Calculated properties

r²SCAN predicts that Ag5I4Cl (space group R3m) has a calculated least direct gap of 1.56 eV. HSE predicts that RbNa2TaO4 (space group I-42m) has a calculated least direct gap of 5.70 eV. HSE gives In4Sb3P (space group Pmm2) a calculated least direct gap of 0.27 eV. HSE gives moganite (silica) a calculated least direct gap of 8.02 eV. Measurements on SiO2 (P42/mnm) find an optical gap of 8.75 eV (single crystal, 290 K, optical absorption threshold). r²SCAN+U gives Ca2Mo3O8 (space group P-1) a calculated least direct gap of 1.62 eV. HSE gives monoclinic Y2MoO6 a calculated least direct gap of 3.44 eV and a calculated band gap with spin-orbit coupling of 3.42 eV. HSE predicts that LiYMgMoO6 (space group P2_1) has a calculated least direct gap of 4.16 eV. HSE predicts that InSb3S6 (space group R3m) has a calculated least direct gap of 0.98 eV. r²SCAN+U predicts that GeVO4 (space group I4_1md) has a calculated least direct gap of 1.54 eV and a calculated band gap with spin-orbit coupling of 1.49 eV. HSE predicts that Y3InS6 (space group Pnnm) has a calculated least direct gap of 1.86 eV and a calculated band gap with spin-orbit coupling of 1.86 eV. HSE predicts that Al2SnO5 (space group Pnnm) has a calculated least direct gap of 4.37 eV. HSE predicts that NiV2Te2O10 (space group P-1) has a calculated least direct gap of 3.23 eV and a calculated band gap with spin-orbit coupling of 2.99 eV. HSE predicts that Bi2Sn2Se5 (space group P-3m1) has a calculated least direct gap of 0.59 eV. HSE predicts that Cu2HfTe3 (space group C2/m) has a calculated least direct gap of 0.79 eV and a calculated band gap with spin-orbit coupling of 0.40 eV. HSE predicts that half-Heusler LuNiSb has a calculated least direct gap of 1.47 eV. HSE gives SrTiSi2O7 (space group Cmcm) a calculated least direct gap of 5.82 eV. HSE gives bismuth tetratitanate (space group C2/m) a calculated least direct gap of 3.99 eV. HSE gives Al4GeO8 (space group C2/m) a calculated least direct gap of 6.05 eV, a density of 4.00 g/cm³ and an energy above competing phases of 13 meV/atom. In experiments on Al4GeO8 (phase not stated), the density is 3.63 g/cm³. HSE gives sulfur hexafluoride (space group C2/m) a calculated least direct gap of 9.24 eV. HSE gives SrCa4O5 (space group R-3m) a calculated least direct gap of 5.42 eV, a calculated band gap with spin-orbit coupling of 5.05 eV, a density of 3.77 g/cm³ and an energy above competing phases of 17 meV/atom. HSE gives Ba2SmInSe5 (space group Cmc2_1) (remark: 4f levels left out) a calculated least direct gap of 1.97 eV. HSE predicts that alpha-zinc orthovanadate has a calculated least direct gap of 4.41 eV. When it is measured, the band gap is 2.96 eV (powder, UV-vis absorption edge with integrating sphere). HSE gives Hf3SiO8 (space group I-42m) a calculated least direct gap of 6.60 eV. HSE predicts that BaBi2O6 (space group P-31m) has a calculated least direct gap of 2.85 eV and a calculated band gap with spin-orbit coupling of 2.84 eV. Experiment gives it an optical gap of 2.6 eV (diffuse reflectance). HSE gives Cu2InBSe4 (space group I-4) a calculated least direct gap of 1.71 eV and a calculated band gap with spin-orbit coupling of 1.62 eV. HSE gives Na6CaBr8 (space group Fm-3m) a calculated least direct gap of 5.46 eV, a density of 3.11 g/cm³ and an energy above competing phases of -1 meV/atom. HSE06+D3 predicts that Sb2Te2S (space group R-3m) has a calculated least direct gap of 0.14 eV, a calculated band gap with spin-orbit coupling of 0.26 eV, a density of 6.40 g/cm³ and an energy above competing phases of 3 meV/atom. HSE predicts that Zn2SiTe4 (space group I-4) has a calculated least direct gap of 1.80 eV and a calculated band gap with spin-orbit coupling of 1.32 eV. HSE predicts that PtSO4 (space group C2/c) has a calculated least direct gap of 3.66 eV. r²SCAN gives Pr5Ir2O12 (space group C2/m) (remark: 4f levels left out) a calculated least direct gap of 0.28 eV. HSE gives Rb2MgGeTe4 (space group I-42m) a calculated least direct gap of 1.72 eV. HSE gives LiNbO3-type zinc metatitanate a calculated least direct gap of 4.65 eV. In the lab, ZnTiO3 (R-3) shows a band gap of 3.1 eV.